First-principles data

monoclinic AgCdInSe3 (space group Cm), aluminum substituting for cadmium, 1 in 6 by r2SCAN+SOC (remark: doubtful: it includes the strain energy of another functional's geometry) -> substitution energy 0.03 eV
monoclinic MgSc6Ir5 (space group C2/m), manganese substituting for iridium (site 1 of 3), 1 in 10 by r²SCAN -> N(E) within ~0.4 eV of EF 0.504 states/eV per atom
cubic ZnTe, niobium substituting for zinc, 1 in 16 by HSE -> calculated width of the largest electronic gap close to EF 1.268 eV, total spin magnetic moment of the cell 3 μB, maximum atom-resolved spin moment 1.936 μB [expt.: undoped ZnTe (cubic, F-43m): band gap = 2.26 eV (300 K)]
tetragonal ScSbTe (space group I4/mmm) by HSE (remark: doubtful: it includes the strain energy of another functional's geometry) -> E_form -0.98 eV atom⁻¹
monoclinic Co3Se4 (space group C2/m) by rev-vdW-DF2 -> magnetic moment 0.23 Bohr magnetons per atom
trigonal ordered CdS0.375Se0.625 (space group P3m1), bromine substituting for selenium (site 2 of 5), 1 in 15 by r²SCAN -> substitution energy 0.73 eV
rhombohedral PdNi3(11-20) slab (space group R-3m), 7.7 Å film by GGA-PBEsol -> electron work function 4.70 eV
Li6NCl3 (space group P-3m1), (11-20) surface, 5.4 Å film by GGA-PBEsol -> calculated smallest direct gap 1.644 eV
monoclinic Sc3Ni7B2 (space group C2/m), neutral scandium monovacancy (16-fold site), 36-atom cell by GGA-PBEsol -> N(E) within ~0.4 eV of EF 0.535 states/eV per atom
tetragonal Ca2PdZn4Si3 (space group P-4m2), gold substituting for zinc (site 3 of 3), 1 in 12 by r2SCAN+SOC -> N(E) within ~0.4 eV of EF 0.298 states/eV per atom
orthorhombic MgCd2SSe2(100) slab (space group Cmc2_1), 12.6 Å film by HSE03 -> calculated smallest direct gap 2.687 eV
beta-cristobalite-type GeO2 (space group I-42d) by RS-DDH -> threshold energy for strong absorption (10 per micrometer) 8.268 eV, reflectance R at λ = 589 nm 4.221 %, real refractive index (589 nm) 1.517, absorption index k at 589 nm 0.000, real refractive index (193 nm) 1.641, absorption index k at 193 nm 0.000 [expt.: GeO2 (quartz, P3121): refractive index = 1.735]
triclinic ordered Mg0.5Cd0.5Te (space group P1), mercury substituting for cadmium (site 1 of 2), 1 in 8 by r²SCAN -> a 4.612 angstrom, lattice parameter b 7.960 angstrom, cell parameter along the c axis 7.980 angstrom, mean distance between the dopant and its 4 nearest neighbours 2.851 angstrom, atomic volume change ΔΩ/Ω0 0.059 %
RhPoBr, neutral Po vacancy in a sheet, 36-atom cell by GGA-PBEsol (remark: doubtful) -> conduction band minimum below the vacuum level 4.00 eV
ScIn2Ga3N6 (space group P3m1), C substituting for N (next to 3 Ga and 1 Sc), 1 in 24 by EV93 -> calculated E_LUMO − E_HOMO 0.233 eV
tetragonal ordered Ta0.5Nb0.5Se4 (space group P422) by GGA-PBEsol -> N(E) within ~0.4 eV of EF 0.267 states/eV per atom
monoclinic ScNbO4 (space group C2/c) by HSE -> calculated smallest direct gap 5.136 eV [expt.: ScNbO4 (P2/c): optical gap = 4.8 eV (from a fit with excitons, not a Tauc plot, at room temperature, by diffuse reflectance, on a powder)]
tetragonal Y2CuGa (space group P4/mmm), tin substituting for gallium, 1 in 8 by AM05 (remark: doubtful: it includes the strain energy of another functional's geometry) -> substitution energy -0.13 eV
Ga3Al3P2As4 (space group Pm) by vdW-DF3-opt1 (remark: doubtful: it includes the strain energy of another functional's geometry) -> E_form -0.45 eV atom⁻¹
tetragonal TaV2W3(101) slab (space group P4/mmm), 11.8 Å film by r2SCAN-L -> N(E) within ~0.2 eV of EF 0.870 states/eV per atom
rhombohedral HfSnTaSe6 (space group R3) by DFT-LDA (remark: doubtful: it includes the strain energy of another functional's geometry) -> E_form -0.77 eV atom⁻¹
monoclinic MgAl2Se2Te2 (space group C2) by GGA-PBEsol -> elastic Debye temperature θD 220.6 K
Ba2Au6Ge3 (space group P-62m), (10-10) surface, 20.5 Å film by HSE -> N(E) within ~0.2 eV of EF 0.342 states/eV per atom
orthorhombic BaSrIrO4 (space group Cmcm) by r²SCAN -> E_form -2.15 eV atom⁻¹
CsCl-type SmTl by GGA-PBEsol -> atomic volume 29.1 Å^3/atom [expt.: volume = 28.09 Å³/atom (diffraction)]
Al2SiTe (space group I-42d) by optB88-vdW -> directionally averaged hole effective mass (harmonic mean) 0.260 m₀
orthorhombic CdAs2(010) slab (space group Pna2_1), 8.5 Å film by r²SCAN -> surface formation energy 0.71 J/m^2
triclinic Rb2InBiBr5Cl (space group P1) by HSE -> atomic volume 40.4 Å^3/atom
triclinic PbFe2P4O14 (space group P-1), sulfur substituting for oxygen (site 1 of 7), 1 in 28 by r²SCAN (remark: not the ground state) -> calculated width of the largest electronic gap close to EF 1.447 eV, calculated E_LUMO − E_HOMO 1.447 eV
Ti4Ir3, slab model of the (10-10) surface, about 13 Å thick by HSE (remark: doubtful: the average over energy may be far from the value at the Fermi level itself, and can even change the other way) -> N(E) within ~0.2 eV of EF 0.389 states/eV per atom
monoclinic Na2In2GeSe6 (space group Cc), neutral selenium monovacancy (site 5 of 6), 44-atom cell, from the pure elements by BEEF-vdW (remark: doubtful: it includes the strain energy of another functional's geometry) -> formation energy E_f 2.01 eV
orthorhombic HfSiC2(010) slab (space group Pmc2_1), 12.4 Å film by HSE -> mean nearest-neighbor separation 1.942 angstrom, height difference between the highest and lowest nuclei in the film 10.13 angstrom, minimum nearest-neighbour distance 1.859 angstrom